DFT results

Crystal, Space group, Method, Shear modulus [GPa], Young's modulus [GPa], Poisson ratio, Density [g/cm³], Hydrostatic bulk modulus [GPa], Universal anisotropy index, experiment
tetragonal Pt₁₂Cr₃Ta, "P4/mmm, No. 123", DFT-r2SCAN, 96.2, 255, 0.33, 18.5, 246, 0.23, -
MgSeO3·2H2O, P21/c, DFT-r2SCAN, 27.4, 69.3, 0.27, 2.92, 47.0, 0.89, -
Ca2Au2Pb, P4/mbm, DFT-r2SCAN, 22.5, 59.3, 0.32, 9.09, 54.2, 0.46, -
tetragonal Sn₄InAg₃Sr₂, "P-4m2, No. 115", DFT-r2SCAN, 22.8, 60.1, 0.32, 6.91, 55.2, 0.14, -
Co4NiPt4, I4/mmm, DFT-r2SCAN, 84.8, 227, 0.34, 15.2, 232, 1.1, -
monoclinic RuInZn₂O₆, "C2/c, No. 15", DFT-r2SCAN, 52.4, 142, 0.35, 6.18, 154, 0.84, -
K2LiBO3, C2, DFT-r2SCAN, 20.2, 53.4, 0.32, 2.53, 47.6, 0.84, "density = 2.42 g/cm³ (single crystal, directly measured density)"
rhombohedral Ga₂Co₁₅Nd₂, "R-3m, No. 166", DFT-r2SCAN, 52.9, 142, 0.34, 8.68, 153, 0.84, -
rhombohedral UMnBa₃S₆, "R-3c, No. 167", r²SCAN+rVV10, 32.6, 81.8, 0.26, 5.23, 55.9, 0.16, -
monoclinic PtBaAs₂, "P2/m, No. 10", r²SCAN+rVV10, 31.5, 81.4, 0.29, 8.01, 58.8, 4.0, -
PtSn4, Ccce, DFT-r2SCAN, 36.5, 93.5, 0.28, 9.29, 70.6, 0.37, -
tetragonal ordered CoGa₀.₇₅Al₀.₂₅, "P4/mmm, No. 123", DFT-r2SCAN, 99.7, 254, 0.27, 8.48, 186, 0.80, -
monoclinic ZnBa₂PN, "P2₁/m, No. 11", r²SCAN+rVV10, 25.8, 66.1, 0.28, 5.18, 49.6, 0.52, -
monoclinic NbCrS₅, "P2₁/m, No. 11", r²SCAN+rVV10, 29.5, 72.0, 0.22, 3.86, 38.1, 1.6, -
orthorhombic MnZn₄Se₄S, "Imm2, No. 44", DFT-r2SCAN, 27.0, 71.1, 0.32, 4.90, 64.6, 0.82, -
tetragonal FeCs₂Cl₄, "I4/mmm, No. 139", r²SCAN+U+rVV10, 7.6, 20.5, 0.35, 3.59, 23.2, 5.9, -
monoclinic OsSbS, "P2₁/c, No. 14", DFT-r2SCAN, 108, 265, 0.22, 10.2, 159, 0.30, "density = 10.35 g/cm³ (arsenopyrite type, 298 K, X-ray density)"
C15 HfNi2, Fd-3m, DFT-r2SCAN, 94.8, 245, 0.29, 12.2, 195, 0.03, -
orthorhombic Pd₂NdGe, "Pnma, No. 62", DFT-r2SCAN, 37.4, 102, 0.36, 9.30, 117, 0.30, -
rhombohedral InLaBa₃O₆, "R-3c, No. 167", DFT-r2SCAN, 42.8, 111, 0.30, 6.47, 89.2, 0.51, -
triclinic C₉H₁₀NO₉Tb, "P-1, No. 2", r²SCAN+rVV10, 12.6, 31.4, 0.24, 2.45, 16.7, 4.0, -
orthorhombic IrCo₂W, "Cmcm, No. 63", DFT-r2SCAN, 145, 371, 0.28, 16.2, 283, 0.19, -
orthorhombic CrCu₂F₆, "Pnnm, No. 58", r²SCAN+U, 18.6, 49.4, 0.33, 4.26, 38.4, 1.6, -
rhombohedral Au₂Sr₃, "R-3, No. 148", DFT-r2SCAN, 11.3, 30.1, 0.33, 6.56, 29.4, 0.17, -
NaMg2(SeO3)2(OH), Pnma, DFT-r2SCAN, 24.3, 63.6, 0.31, 3.44, 56.2, 1.3, -
CaLaCuSeS2, Cmcm, DFT-r2SCAN, 21.2, 55.4, 0.31, 4.46, 47.2, 2.9, -
monoclinic ordered Ba₁.₅Sr₀.₅LaTe₃, "C2/m, No. 12", r²SCAN+rVV10, 22.9, 58.0, 0.27, 5.58, 41.6, 2.3, -
monoclinic V₂Te₃, "C2/m, No. 12", r²SCAN+rVV10, 34.3, 85.2, 0.24, 6.62, 54.0, 0.77, -
tetragonal Co₂EuAs₂, "I4/mmm, No. 139", DFT-r2SCAN, 54.2, 134, 0.24, 8.29, 81.9, 1.0, "bulk modulus = 48 GPa (powder, synchrotron XRD in a diamond anvil cell)"
tetragonal Ru₂NbY, "P4/mmm, No. 123", DFT-r2SCAN, 69.2, 183, 0.32, 9.04, 167, 0.29, -
NiGeTaO6, P42nm, r²SCAN+U, 98.2, 255, 0.30, 7.36, 204, 0.99, -
tetragonal Al₄Au₃AgBa₂, "P-4m2, No. 115", DFT-r2SCAN, 21.2, 57.6, 0.36, 7.87, 69.5, 1.3, -